formula & symmetry & functional & mean atomic volume [Å³ per atom] & experiment \\
\hline
La2PtAl6Si4 & R-3m & DFT (PBEsol) & 20.3 & - \\
Co4Pt2Cu & R-3m & DFT (PBEsol) & 12.2 & - \\
ordered Zn0.5Cd0.5N6 & P1 & r2SCAN meta-GGA & 14.9 & - \\
TiO & Fm-3m & LAK & 10.0 & volume = 9.89 Å³/atom (diffraction) \\
NbTeS & P2/m & rev-vdW-DF2 & 22.7 & - \\
ZrSiGe & Pm & SevenNet-l3i5 (machine-learned potential) & 17.7 & - \\
CuGaOS & P21/c & DFT (PBEsol) & 16.6 & - \\
Mg3Ta2TiOs6 & Cmmm & r2SCAN+SOC & 15.3 & - \\